CaSi(BO3)2 [Ibam]
functional: GGA-PBE
magnetic moment: 0.00 μB/atom

CuHfKSe3 [Cmcm, #63], gap: HSE06, wavelength: 589, thickness: 500
functional: r2SCAN+rVV10 with independent particles and HSE06's gap, where absorption reaches 1 per μm
remark: by direct transitions alone, 0.08 eV above the indirect gap
E(α = 1 μm⁻¹): 1.19 eV

As7LiRb2 [Cm, #8]
functional: HSEsol
volume per atom: 28.7 A^3/atom

MgNiO6Re2 [R3, #146]
functional: r2SCAN+U
enthalpy of formation: -1.76 eV per atom

AgKS [Cmcm, #63]
functional: GGA-PBE
magnetic moment: 0.00 μB/atom

orthorhombic barium bromide [Pnma, #62]
functional: an optimally tuned hybrid (PBE-based)
optimally tuned α_SR: 46.7 %
quadratic spread of the Wannier function used to tune the functional: 1.96 Å²

La4Ni3O9 [Immm, #71]
functional: HSE
theoretical bandgap: 1.24 eV

Ge3STe2 [P3m1, #156]
functional: GGA-PBE
calculated density: 5.45 g cm⁻³
energy above the convex hull of competing phases: 42 meV per atom
E_coh per atom: 3.29 eV per atom

Cs2GeHgPo4 [I-42m, #121]
functional: r2SCAN+rVV10
theoretical bandgap: 0.34 eV

Ag3NbS4 [P-43m, #215]
functional: r2SCAN+rVV10
enthalpy of formation: -0.51 eV per atom

Ag2CsNbS4 [I-42m, #121]
functional: r2SCAN+rVV10
theoretical bandgap: 0.79 eV

CaK2Sn [Fm-3m, #225]
functional: r2SCAN+rVV10
magnetic moment: 0.00 μB/atom

B10Co2Hf3Zr4 [Cmmm, #65], non-spin-polarized
functional: r²SCAN
theoretical bandgap: 0.00 eV

A-type yttrium oxide [P-3m1, #164]
functional: r2SCAN+rVV10
enthalpy of formation: -3.88 eV per atom
expt.: Y2O3 (Ia-3): formation enthalpy = -1907 kJ/mol (298 K)

Ba2MgO6U [Fm-3m, #225]
functional: HSE
theoretical direct band gap: 3.95 eV

AgCrP2S6 (silver chromium thiophosphate) [P2/c, #13]
functional: r²SCAN
calculated density: 3.21 g cm⁻³
energy above the convex hull of competing phases: -28 meV per atom
E_coh per atom: 3.58 eV per atom

CsF3Ra [R3c, #161]
functional: r2SCAN+rVV10
volume per atom: 25.5 A^3/atom

CuHf2RbTe5 [P21/m, #11]
functional: r²SCAN
calculated density: 6.28 g cm⁻³
energy above the convex hull of competing phases: 11 meV per atom
E_coh per atom: 4.13 eV per atom

Na2ZnH4 [P-421c]
functional: r²SCAN
theoretical direct band gap: 4.53 eV

MnO7W2 [R-3, #148]
functional: r²SCAN
magnetic moment: 0.00 μB/atom

Fe2Mn2O5 [Cmcm, #63]
functional: r2SCAN+rVV10
volume per atom: 10.0 A^3/atom

I (iodine) [I4/mmm, #139]
functional: r2SCAN+D3
magnetic moment: 0.18 μB/atom

VFeCo2 [P4/mmm]
functional: r²SCAN
volume per atom: 11.7 A^3/atom

F12Li2Mn3 [P312, #149]
functional: r2SCAN+U
calculated density: 3.70 g cm⁻³
energy above the convex hull of competing phases: 25 meV per atom

tetragonal bismuth oxyiodide
functional: r2SCANh
volume per atom: 25.5 A^3/atom
expt.: volume = 24.34 Å³/atom (295 K, diffraction)

CoFeP [F-43m, #216]
functional: GGA-PBE
largest site-resolved magnetic moment: 2.76 μ_B
magnetization: 1.16 T
magnitude of the spin polarization at the Fermi level: 7 %
min(E_non-FM) − E_FM: 73 meV per magnetic atom

Ag2HgP2 [Cmcm, #63]
functional: r2SCAN+rVV10
calculated density: 7.45 g cm⁻³
E_coh per atom: 2.83 eV per atom

O24Os4Sr11 [I41/a, #88]
functional: r2SCAN+rVV10
remark: the magnetic order is undecided
magnetic moment: 0.05 μB/atom

pyrite-type rhodium ditelluride
functional: r²SCAN
theoretical bandgap: 0.00 eV
expt.: band gap = 0 eV (a metal, no gap)

CuC2O4·2H2O [C2/m, #12]
functional: r2SCAN+rVV10
magnetic moment: 0.00 μB/atom

Al4Au2Ga6Pt3 [Immm, #71]
functional: r²SCAN
enthalpy of formation: -0.61 eV per atom

IrVO4 [P21]
functional: r2SCAN+rVV10
volume per atom: 9.9 A^3/atom